Calculated properties

Task: estimate the DFT-LDA result for InGaAs2 (space group P3m1) (1 + 1 superlattice).
Answer: volume 24.8 Å³ per atom

Q: What does DFT-LDA give for indium(I) chloride (space group Fm-3m)?
A: The volume is 28.9 Å³ per atom.
Experiment gives InCl (P213) a volume of 29.56 Å³/atom (diffraction).

Q: What does GGA-PBEsol give for InAlCu10 (space group P-62m) (2/2 SL)?
A: The volume is 12.3 Å³ per atom.

Task: estimate the r²SCAN result for PdPtSi (space group P4/nmm).
Answer: unit-cell parameter a 3.819 Å, unit-cell edge length c 6.206 Å, crystallographic density D_x 12.09 g/cm^3, average nearest-neighbor distance ⟨d_NN⟩ 2.346 Å and average distance from Si to its 9 nearest neighbors 2.602 Å